First-principles data

formula & symmetry & case & functional & remark & result & experiment \\
\hline
WMoS3Se & C2/m & sheet, 1 layer & HSEsol & - & computed band gap 2.10 eV & - \\
TaW4Mo & P21/m & (010) surface, 8.9 Å film & r2SCAN & - & surface energy 3.35 J/m2 & - \\
tetragonal As2Ba2MnO2Zn2 & I4/mmm & - & LDA & - & density of states within about 0.4 eV of the Fermi level 0.301 states/eV per atom; spin polarisation near the Fermi level -65.60 %; largest spin moment on one atom 3.968 μB & - \\
cubic Cu2OTi4 & Fd-3m & Ni(Cu) defect, 1/8 substitution & r2SCAN & - & lattice constant a 11.38 Å; mean distance from the doped site to its 12 nearest neighbours 2.690 Å; change in volume per atom -0.302 % & - \\
Sn2Ge3 & C2/m & neutral Li interstitial, 30-atom cell & HSE06 & - & density of states within about 0.4 eV of the Fermi level 0.189 states/eV per atom & - \\
cubic AgCd & Pm-3m & (110) face, 14.1 Å thick film & r2SCAN & - & mean distance to the nearest neighbour 2.915 Å; distance between the film's outermost nuclei 12.45 Å; shortest distance between two atoms 2.906 Å & - \\
Pt8Al & I4/mmm & (100) surface, 12.4 Å film & SG4 & - & work function 5.08 eV & - \\
Sr2SnO2S2 & C2/m & (010) surface, 7.6 Å film & r2SCAN & - & computed smallest direct gap 2.514 eV & - \\
tetragonal Ga2RhSc3 & P4/mmm & (110) face, 7.0 Å thick film & r2SCAN & - & density of states within about 0.2 eV of the Fermi level 0.875 states/eV per atom & - \\
chalcopyrite GaAlAs2 & I-42d & (110) surface, 14.0 Å film & HSE06 & - & computed band gap 1.44 eV & - \\
hexagonal SSeTlY & P63mc & (11-20) face, 8.0 Å thick film & r2SCAN+SOC & doubtful: it includes the strain energy of another functional's geometry & surface energy 0.60 J/m2 & - \\
tetragonal ordered TaW0.5Mo0.5 & P4/mmm & (110) face, 9.1 Å thick film & WC & - & work function 4.41 eV & - \\
monoclinic CsPdRbSe2 & C2/m & - & HSEsol & - & bulk modulus 31 GPa & - \\
tetragonal Br2ORb4 & I4/mmm & (100) face, 8.1 Å thick film & LAK & - & electron affinity 1.67 eV & - \\
orthorhombic BaLaO4V & Cmcm & - & PBEsol+DMFT & - & largest lasting moment of a d shell in the paramagnet 1.884 μB; largest instantaneous moment of a d shell 2.130 μB & - \\
CaSiF6 & R-3 & neutral Si vacancy, 32-atom cell, from the pure elements & r2SCAN+D3(BJ)-ATM & - & defect formation energy 20.72 eV & - \\
S2Se2TaW & - & As(Se) defect (next to 1 Ta and 2 W) in a sheet, 1/12 substitution & r2SCAN+SOC & doubtful & work function 5.81 eV & - \\
triclinic CoFe8Ni2Pt5 & P-1 & well-separated dopants & PBEsol & doubtful: the cell, or its vacuum, may be too small for this result & interaction energy of the pair (negative for attraction) 0.022 eV & - \\
Bi2Nb4Si & - & (100) thin film, ca. 10 Å thick, in the ordered crystal's own setting & HSE06 & - & density of states within about 0.2 eV of the Fermi level 0.536 states/eV per atom & - \\
rhombohedral Co3FeN & R-3m & - & r2SCAN & - & lattice constant a 5.261 Å; lattice constant c 6.446 Å; density 7.953 g/cm³; mean distance to the nearest neighbour 2.014 Å; mean distance from Fe to its 12 nearest neighbours 2.631 Å & - \\
orthorhombic AgAl4Cu3Ti4 & Amm2 & Al(Ti)× defect (next to 1 Ag, 5 Al, 6 Cu and 4 Ti), 36-atom host supercell, chemical potentials taken from the elemental phases & r2SCAN+D3(BJ) & - & defect formation energy 0.76 eV & - \\
Chevrel-phase Mo6Se8Y & - & Mo(Se)× defect (next to 4 Mo), cell size N_atoms = 30 & r2SCAN+rVV10 & - & density of states within about 0.4 eV of the Fermi level 0.110 states/eV per atom & - \\
hexagonal InRuSiZr6 & P-6 & - & PET-MAD-S 1.6 (machine-learned potential) & - & transverse speed of sound in a polycrystal 2.483 km/s; elastic Debye temperature 299.2 K & - \\
CsRbCaH4 & Cmcm & - & AK13 & - & hole mass (harmonic mean over directions) 2.924 m_e & - \\
monoclinic GaS & C2/m & - & rVV10 & - & volume 22.4 Å³/atom & GaS (P63/mmc): volume 21.57 Å³/atom (diffraction) \\
monoclinic AgGaP2Se6 & C2 & - & HSE06+D3 & - & mean distance from Se to its nearest neighbour 2.191 Å & - \\
tetragonal Ag2AuIn & I-4m2 & Cd(In) defect, 1/8 substitution & r2SCAN+D3(BJ) & - & density of states within about 0.4 eV of the Fermi level 0.301 states/eV per atom & - \\
Sc6CuTe2 & P-62m & S substituting for Te, 1 in 6 & r2SCAN+SOC & - & density of states within about 0.4 eV of the Fermi level 1.006 states/eV per atom & - \\
tetragonal Co2NbV & P4/mmm & (110) face, 7.8 Å thick film & PET-OMat-S (machine-learned potential) & - & surface energy 2.24 J/m2 & - \\
tetragonal Cu3Ni4Zn & I4/mmm & (100) face, 5.9 Å thick film & HSE06 & - & computed band gap 0.00 eV & - \\
rhombohedral F6MgMn2 & R-3 & (0001) face, 20.3 Å thick film & r2SCAN & doubtful: the cell's symmetry or starting geometry may have kept it from a lower structure & electron affinity 4.16 eV & - \\
trigonal GeSnTe3 & P-31m & atomically thin sheet, 3L & BEEF-vdW & - & density of states within about 0.2 eV of the Fermi level 0.452 states/eV per atom & - \\